DFT results

With r2SCAN, we obtain for Ag₂PdBr₂Cl₄ in Pnnm, orthorhombic a volume per atom of 25 A^3/atom.
With r2SCAN, we obtain for Cs₂PbBi₂ in Ibam, orthorhombic a volume per atom of 52 A^3/atom.
Calculations on rock-salt VN (no spin) with r2SCAN yield a volume per atom of 9 A^3/atom. Experiment gives VN (Fm-3m) a volume of 8.79 Å³/atom (diffraction).
Calculations on K2GaCl5 in C2/c with r²SCAN+rVV10 yield a volume per atom of 27 A^3/atom.
Calculations on ThTe in Pm-3m with r2SCAN yield a volume per atom of 29 A^3/atom. When it is measured, the volume is 28.02 Å³/atom (diffraction).
With r2SCAN, we obtain for NbMoO4 in I41md a volume per atom of 11 A^3/atom.
Calculations on Ca₂BC₂ in I4/mmm, tetragonal with r2SCAN yield a volume per atom of 15 A^3/atom.
Calculations on LiMg₂Mn₂CrO₈ in Cm, monoclinic with r²SCAN+U yield a volume per atom of 10 A^3/atom.